Calculated properties

HSE06, with r²SCAN's spin-orbit correction gives ordered In0.75Al0.25P [No. 121] (light: 638, lifetime: 1, gap: HSE06, bands: semilocal) a theoretical cell absorber Eg of 1.98 eV. Measurements on In0.75Al0.25P (alloy, P63mc) find a band gap of 2.05 eV (nanostructure, 300 K, cathodoluminescence).
HSE06, with r²SCAN's spin-orbit correction gives Cu2MgGeTe4 [No. 121] a theoretical cell absorber Eg of 0.72 eV.
HSE06, with r²SCAN's spin-orbit correction predicts that PtAs2 [C2/c] has a theoretical cell absorber Eg of 1.07 eV. Experiment gives PtAs2 (Pa-3) a band gap of 0.8 eV (polycrystal, thermal gap, approximate, sintered sample, from 700-1000 K data, resistivity vs temperature).
HSE06, with r²SCAN's spin-orbit correction predicts that BaCd2P2 [No. 164] (light: sun, lifetime: 1, gap: HSE06, bands: semilocal) has a theoretical cell absorber Eg of 1.52 eV. In experiments on BaCd2P2 (P-3m1), the band gap is 1.46 eV (powder, photoluminescence).
HSE06, with r²SCAN's spin-orbit correction and a shift set by hand gives YAlSe3 [Pm] (light: 520, lifetime: 1, gap: HSE06, bands: semilocal, shift: -0.23) (remark: with an input set by hand) a theoretical cell absorber Eg of 2.14 eV.
HSE06, with r²SCAN's spin-orbit correction gives YIn3Se6 [No. 146] a theoretical cell absorber Eg of 1.00 eV.
HSE06, with r²SCAN's spin-orbit correction gives Cs2HgSe2 [No. 55] a theoretical cell absorber Eg of 2.76 eV. Measurements on it find an optical gap of 2.9 eV (powder, diffuse reflectance onset).
HSE06, with r²SCAN's spin-orbit correction predicts that Ge5Si11 [P1] has a theoretical cell absorber Eg of 1.04 eV.
HSE06, with r²SCAN's spin-orbit correction predicts that GaAlSeS2 [No. 36] has a theoretical cell absorber Eg of 2.99 eV.
HSE06, with r²SCAN's spin-orbit correction predicts that InTeSe [P21/c] has a theoretical cell absorber Eg of 1.33 eV.